First-principles data

At the DFT (PBEsol) level, TlKO (space group No. 12) (-2.4% uniaxial strain along [010]) (remark: without LO-TO splitting) shows a highest phonon wavenumber at q = 0 (without LO–TO splitting) of 361 1/cm.
At the optPBE-vdW level, Ru3V (space group No. 139) shows a density of states within about 0.2 eV of the Fermi energy of 1.165 states/eV per atom and a mean Fermi speed of 4.090 10⁵ m/s.
According to optPBE-vdW, AlNiRu2 (space group No. 225) (-0.5% biaxial strain in the (001) plane) has a computed bandgap of 0.00 eV.
At the DFT (r2SCAN) level, MgGeSbAs (space group No. 40) (C2 order with 58% unlike pairs) shows a density of states within about 0.4 eV of the Fermi energy of 0.243 states/eV per atom and a relative energy E_rel (reference: I212121 ordering) of 57.30 meV per atom.
At the DFT (r2SCAN) level, SnK2I6 (space group No. 14) shows an E_f of -1.15 eV/atom.
According to DFT (PBEsol), CuCr2S4 (space group I41/amd) (+2% biaxial strain in the (001) plane) has a length of lattice vector a of 6.847 angstrom, a unit-cell edge length c of 9.876 angstrom, a volumetric mass density of 4.246 g/cm³, a mean distance to the closest neighbouring atom of 2.274 angstrom, a d_min(S–first shell) of 2.244 angstrom and a longest S bond length in the first coordination shell of 2.371 angstrom.
According to DFT (PBEsol), cerium monosilicide (CeSi) (space group No. 62) (-0.8% uniaxial strain along [010]) has a density of states within about 0.2 eV of the Fermi energy of 3.135 states/eV per atom, a DOS spin polarization near EF of 43.96 %, a maximum spin magnetic moment on a single atom of 0.413 μB, an energy relative to the unstrained structure of 0.337 meV per atom and a uniaxial stress σ (positive in tension) of -0.738 GPa.
According to r2SCAN+D3(BJ), C18H10Cl2N2O4 (space group No. 14) (remark: without LO-TO splitting) has a highest phonon wavenumber at q = 0 (without LO–TO splitting) of 3224 1/cm.
At the r2SCAN-L level, Ni6PdPt2Fe3 (space group No. 25) (at 10 GPa) shows a density of states within about 0.4 eV of the Fermi energy of 0.808 states/eV per atom, a DOS spin polarization near EF of -60.97 % and a maximum spin magnetic moment on a single atom of 3.038 μB.
According to r2SCAN+rVV10, plumbous oxide (PbO) (space group No. 129) has a cell volume per atom of 18.4 Å3/atom. In the lab, it shows a volume of 19.84 Å³/atom (diffraction).
At the DFT (r2SCAN) level, MnMg7O8 (space group No. 123) shows a length of lattice vector a of 4.233 angstrom, a unit-cell edge length c of 8.470 angstrom, a volumetric mass density of 3.863 g/cm³, a mean distance to the closest neighbouring atom of 2.096 angstrom, a d_min(O–first shell) of 2.045 angstrom and a longest O bond length in the first coordination shell of 2.190 angstrom.
At the AM05 level, L12 trinickel silicide shows a cell volume per atom of 10.4 Å3/atom.
At the DFT (PBEsol) level, Y3Rh2AuIn3 (space group P-62m) shows a density of states within about 0.2 eV of the Fermi energy of 0.634 states/eV per atom.
According to PBE+U, Sm2MnTiO6 (space group P21/c) (remark: 4f levels left out) has a computed gap between occupied and unoccupied bands at the sampled k-points (may overestimate the band gap, reported as 0 below 0.1 eV) of 2.04 eV.
According to DFT (LDA), PdO2F2 (space group No. 2) (at 1 GPa) has a cell volume per atom of 11.1 Å3/atom.
At the DFT (PBEsol) level, Bi3InPd2 (space group No. 38) shows a cell volume per atom of 24.3 Å3/atom.